Computed values

Compound  Symmetry  experimental value  Functional  Volume [Å³/atom]
CaCuP₂O₇  P2₁/c, No. 14  volume = 11.77 Å³/atom (diffraction)  BLYP  12.8
NaClO₃  P2₁3, No. 198  volume = 14.12 Å³/atom (diffraction)  r2SCAN0  13.7